Simulation summary

V2TiHfO8 in Pm
functional: PET-OMat-S (machine-learned potential)
atomic volume: 18 Å3/atom

In5PAs4 in I-4, -1% strain applied along the [100] axis
functional: GGA-PBE
atomic volume: 29 Å3/atom

ZnCaC2O6 in R-3
functional: SevenNet-0 (machine-learned potential)
atomic volume: 11 Å3/atom

GaB3As4 in R3m
functional: GGA-PBE
atomic volume: 16 Å3/atom

CuRh3 in Pmmm
functional: PET-OMat-S (machine-learned potential)
atomic volume: 14 Å3/atom

K2Cu2Cl3Br3 in Cm
functional: DFT-LDA
atomic volume: 23 Å3/atom

CsCl-type AuLi in Pm-3m
functional: GGA-PBEsol
atomic volume: 14 Å3/atom

Cd2RuSc in Fm-3m
functional: SevenNet-0 (machine-learned potential)
atomic volume: 19 Å3/atom

SnHf3O8 in P2/m
functional: r²SCAN
atomic volume: 12 Å3/atom

Ti2NbMoO8 in C2/m, external pressure of 8 GPa
functional: optB88-vdW
atomic volume: 11 Å3/atom

Mo6NaSe8 in R-3, biaxially strained by +1.2% in the (0001) plane
functional: PET-MAD-S 1.6 (machine-learned potential)
atomic volume: 22 Å3/atom
measured: unstrained Mo6NaSe8 (R-3): volume 20.66 Å³/atom (300 K, diffraction)

SnGeSb2Te5 in R3m
functional: rev-vdW-DF2
atomic volume: 32 Å3/atom